Computed values

When CoPdP [P4/nmm] is calculated with r2SCAN+rVV10, the calculated band-gap energy is 0.0 eV.

When Ag3Cu4(1 0 0) [I4/mmm, No. 139] (thickness t = 5.7 Å) is calculated with HSE06, the calculated band-gap energy is 0.0 eV.

When AlInGe2O7 [Imma, No. 74] is calculated with r2SCAN, the calculated band-gap energy is 2.5 eV.

When Ga2Al3As3Sb2(0 1 0) [Imm2, No. 44] (thickness t = 8.3 Å) is calculated with HLE17, the calculated band-gap energy is 1.4 eV.

We ran HSEsol on a (11-20)-oriented slab of ScPdSi (approximately 11 Å thick, indexed in the unit cell of the ordered structure) and found that its calculated band-gap energy is 0.0 eV.

We ran HSE06 on MgSnBi2 [I-42d] and found that its calculated band-gap energy is 0.0 eV.

We ran HSE06 on the (11-20) surface of NiTe [R3m] (10.3 Å film) and found that its calculated band-gap energy is 0.0 eV.

When InVSe2(11-20) [P-6m2, No. 187] (thickness t = 9.8 Å) is calculated with r2SCAN, the calculated band-gap energy is 0.0 eV.

When a (10-10)-oriented slab of ZrAuIn (roughly 12 angstroms thick, using the ordered phase's crystallographic axes, outermost gold atoms replaced by palladium) is calculated with HSE06, the calculated band-gap energy is 0.0 eV.

We ran PBEsol on Hf2Zr3N4(10-10) [P-3m1, No. 164] (thickness t = 8.3 Å) and found that its calculated band-gap energy is 0.0 eV.

When the (010) surface of MgF2 [Pbcn] (5.6 Å film) is calculated with PBEsol, the calculated band-gap energy is 6.4 eV. Measurements on bulk MgF2 (P42/mnm) find a band gap of 12.4 eV (reflectance).

When La5AuSn2 [Pbam, No. 55] is calculated with HSE06, the calculated band-gap energy is 0.0 eV.

We ran HSE06+D3(BJ) on a 2D form of YPSe4 [P-1, No. 2] (layer count 2) and found that its calculated band-gap energy is 2.2 eV.

We ran HSEsol on Ti2Pt2In(1 0 0) [P4/mbm, No. 127] (thickness t = 11.0 Å) and found that its calculated band-gap energy is 0.0 eV.

We ran HSE06 on CaNiSb2(1 0 0) [P4/nmm, No. 129] (thickness t = 10.8 Å) and found that its calculated band-gap energy is 0.0 eV.

We ran r2SCAN on the (100) surface of Hf2CuIn [I4/mmm] (6.6 Å film) and found that its calculated band-gap energy is 0.0 eV.

When the (001) surface of Ag2ClF2 [Fddd] (4.7 Å film) is calculated with r2SCAN, the calculated band-gap energy is 0.0 eV.

We ran HISS on the (11-20) surface of La2CoSi [R3m] (8.1 Å film) and found that its calculated band-gap energy is 0.0 eV.

We ran r2SCAN+SOC on NbMoN(1 0 1) [P4/nmm, No. 129] (thickness t = 11.4 Å) and found that its calculated band-gap energy is 0.0 eV.

When ScZr2Au6(0 1 0) [C2/m, No. 12] (thickness t = 7.7 Å) is calculated with HSE06, the calculated band-gap energy is 0.0 eV.

When Ta2Nb(1 0 0) [I4/mmm, No. 139] (thickness t = 9.8 Å) is calculated with HISS+SOC, the calculated band-gap energy is 0.0 eV.

We ran HSE06 on Fe7Co(11-20) [P-6m2, No. 187] (thickness t = 4.9 Å) (remark: doubtful) and found that its calculated band-gap energy is 0.0 eV.

When AgZn2GaO4(1 0 0) [I-42m, No. 121] (thickness t = 12.0 Å) is calculated with HSE06, the calculated band-gap energy is 1.8 eV.

We ran r2SCAN on a 2D form of MnPt2Se6 [C2/m, No. 12] (layer count 2) and found that its calculated band-gap energy is 0.4 eV.